How well do first-principles methods describe Na2Cd(SO4)2·2H2O (P21/c)?

Volume: calculated: r²SCAN 10.7 Å³/atom; r2SCAN+rVV10 10.44 Å³/atom | experiment: 10.84 Å³/atom (diffraction)